Computed values

We ran WC on LaO in Fm-3m (remark: without LO-TO splitting) and found that its highest optical phonon frequency at Γ is 347 cm-1.
When NaCl-type BaSe (biaxial ε_∥ = -0.75%, (001) plane) is calculated with GW (G0W0@PBE), the theoretical E_g (direct) is 3.234 eV. When unstrained BaSe (NaCl type, Fm-3m) is measured, the smallest direct gap is 3.66 eV (single crystal, 2 K, direct gap at X point).
When FeCo2NiB4 in Pm is calculated with DFT (r2SCAN) (remark: doubtful), the DOS within ~0.2 eV of E_F is 0.204 states/eV per atom.
We ran DFT (r2SCAN) on SrAgSBr in P4/nmm (remark: doubtful) and found that its direction-averaged hole mass m_h (harmonic mean) is 1.220 m₀.
We ran DFT (PBE) on NiO in Fm-3m (-1% biaxial strain in the (110) plane) and found that its net magnetization is 0.87 μ_B/atom.
We ran DFT (PBEsol) on B2 CoAl in Pm-3m (at 6 GPa) (remark: doubtful) and found that its average Fermi velocity is 3.039 10⁵ m/s.
When Ga6AlN7 in C2/m (+1% biaxial strain in the (100) plane, other dimensions held) is calculated with DFT (PBE) (remark: doubtful), the electron band mass is 0.24 m₀.
We ran DFT (PBE) on rocksalt NaH and found that its theoretical E_g (direct) is 4.633 eV.
When BaMg2Pb2 in P4/nmm (biaxial ε_∥ = +0.75%, (001) plane) is calculated with TPSS (remark: doubtful), the DOS within ~0.2 eV of E_F is 0.254 states/eV per atom.
We ran DFT (PBEsol) on InGa2AlSb4 in Cm (under 1.5 GPa) and found that its V/N is 29.2 Å³ per atom.
When TaHf2NbC4 in Pmmm is calculated with PW91, the DOS within ~0.2 eV of E_F is 0.391 states/eV per atom.
We ran DFT (r2SCAN) on FeCoNi in P3m1 ([0001]–[1-100] shear strain: +1.2%) and found that its DOS within ~0.2 eV of E_F is 0.942 states/eV per atom, its average Fermi velocity is 3.107 10⁵ m/s, its DOS spin polarization near E_F is -71.32 % and its largest local spin magnetic moment μ_spin is 2.890 Bohr magnetons.
When NbP in I41md (biaxial ε_∥ = +3%, (001) plane) is calculated with PET-MAD-S 1.6+D3(BJ) (machine-learned potential), the V/N is 16.2 Å³ per atom.
We ran DFT (r2SCAN) on LaFeSi in P4/nmm (under uniaxial strain of +1% in the [110] direction) and found that its DOS within ~0.2 eV of E_F is 0.909 states/eV per atom, its strain energy E_s is 1.162 meV/atom and its uniaxial stress (tension positive) is 1.867 GPa.
When cubic HfO2 in Fm-3m is calculated with GW (G0W0@LDA), the theoretical band gap E_g is 5.55 eV. Measurements on HfO2 (phase not stated) find a band gap of 5.68 eV.
We ran HSE06@PBE on MgZnO2 in P3m1 (-1.2% biaxial strain in the (0001) plane) and found that its theoretical E_g (direct) is 3.102 eV. When MgZnO2 (alloy, P63mc) is measured, the band gap is 4.5 eV (film).
When SnSi2Ge3 in Cc is calculated with DFT (PBEsol), the enthalpy of formation is 0.04 eV/atom.
When WSiAs in P4/nmm (on the lattice of TaSiAs) is calculated with DFT (PBE), the ⟨d_NN⟩ is 2.600 Å and the mean bond length between the W site and its 9 nearest neighbours is 2.696 Å.
We ran HSE06@PBE on YAlO3 in R-3c and found that its theoretical band gap E_g is 6.98 eV.
We ran HSE06@PBE on SnGe3Se2Te2 in Pm and found that its theoretical band gap E_g is 0.66 eV.
We ran PBE+D3(BJ) on Mg2PI in R3m (remark: without LO-TO splitting) and found that its highest optical phonon frequency at Γ is 412 cm-1.
When Cd2BeSe3 in P3m1 is calculated with r2SCAN+D3(BJ), the electron band mass is 0.14 m₀.
We ran PET-MAD-S 1.6+D3(BJ) (machine-learned potential) on Mg3S2Se in R3 and found that its V/N is 23.5 Å³ per atom.
When ReTiS2Se2 in P3m1 (at 1.5 GPa) is calculated with DFT-LDA, the V/N is 18.1 Å³ per atom.
We ran revPBE+D3(BJ) on GaAl3As4 in Cm (+4.5% shear strain between [001] and [010]) and found that its theoretical E_g (direct) is 1.016 eV. In the lab, unstrained Ga0.25Al0.75As (alloy, F-43m) shows a smallest direct gap of 2.42 eV (300 K, Schottky barrier photoresponse).
We ran DFT (PBE) on B2 FeCo (remark: without LO-TO splitting) and found that its highest optical phonon frequency at Γ is 240 cm-1.
We ran PW91 on MnZn3 in Pm-3m (fixed MnNi3 cell) and found that its DOS within ~0.2 eV of E_F is 0.434 states/eV per atom, its average Fermi velocity is 4.334 10⁵ m/s, its DOS spin polarization near E_F is 11.62 % and its largest local spin magnetic moment μ_spin is 1.905 Bohr magnetons. Measurements on unstrained MnZn3 (α) find an ordered moment of 2.5 μB (for Mn, neutron diffraction).
We ran DFT (r2SCAN) on L12 PtNi3 in Pm-3m and found that its DOS within ~0.2 eV of E_F is 1.242 states/eV per atom, its average Fermi velocity is 2.932 10⁵ m/s, its DOS spin polarization near E_F is -75.35 % and its largest local spin magnetic moment μ_spin is 0.853 Bohr magnetons.
We ran PBE+D3(BJ) on AuGa3 in P63/mmc and found that its theoretical density is 9.385 g/cc, its ⟨d_NN⟩ is 2.838 Å, its a-axis lattice constant is 6.090 Å, its c is 4.475 Å and its mean bond length between the Ga site and its 12 nearest neighbours is 2.946 Å.
When Li2PtPdZn4 in R-3m (-1% uniaxial strain along [11-20]) is calculated with DFT-LDA, the DOS within ~0.2 eV of E_F is 0.296 states/eV per atom, the strain energy E_s is 0.195 meV/atom and the uniaxial stress (tension positive) is -0.471 GPa.
When SnTiS2Se2 in P3m1 is calculated with optB88-vdW, the V/N is 22.9 Å³ per atom.
When TiRu in Pm-3m (fixed HfRu cell) is calculated with LAK, the theoretical band gap E_g is 0.00 eV. In the lab, unstrained TiRu (B2, Pm-3m) shows a band gap of 0 eV (a metal, no gap).